According to PET-OMat-S (machine-learned potential), GeSi3O8 (Immm) has a volume of 8.5 Å³/atom.

Experiment gives unstrained Te (P3121) a volume of 33.99 Å³/atom (diffraction). At the PBE+D3 level, trigonal Te (P3121) (-2% uniaxial strain along [11-20]) shows a volume of 33.5 Å³/atom.

At the EAM (force field) level, CoCu (Pm-3m) (at p = 10 GPa) shows a volume of 10.9 Å³/atom.

According to DFT-LDA, AlBN2 (P-62m) has a volume of 10.6 Å³/atom.